Crystal & Symmetry & Case & Method & Remark & Volume [Å³ per atom] & experiment \\
\hline
Ga$_3$YN$_4$ & P3m1 & - & PBEsol & - & 12.9 & - \\
Y$_3$Si$_6$N$_{11}$ & P4bm & under 6 GPa pressure & PBEsol & - & 11.4 & - \\
D03 Mn$_3$Ge & - & - & PBEsol & doubtful & 11.4 & - \\
TiTa5C6 & P-3m1 & - & PBEsol & - & 10.8 & - \\
SnGe$_2$O$_6$ & C222 & - & PBEsol & - & 18.3 & - \\
ordered Ge$_{0.875}$Sn$_{0.125}$ & Cm & - & LDA & - & 24.1 & - \\
ordered Hg$_{0.75}$Cd$_{0.25}$S$_{0.5}$Te$_{0.5}$ & P4/mmm & - & PET-MAD-S 1.6 (machine-learned potential) & - & 25.0 & - \\
YSeH & P-6m2 & - & revPBE & - & 16.9 & - \\
Na$_3$Sb & Pmm2 & [010] axis strained uniaxially by +1.6% & PBEsol & - & 28.0 & unstrained Na3Sb (P63/mmc): volume 29.48 Å³/atom (diffraction) \\
ordered AlP$_{0.75}$As$_{0.25}$ & Cm & [010] axis strained uniaxially by -2.4% & PBE & - & 21.2 & - \\
KLaSn$_2$O$_6$ & P4/mmm & -0.8% (100) biaxial strain & PBEsol & - & 13.2 & - \\
ZrTaW$_2$Mo$_4$ & R-3m & - & EAM (force field) & - & 16.6 & - \\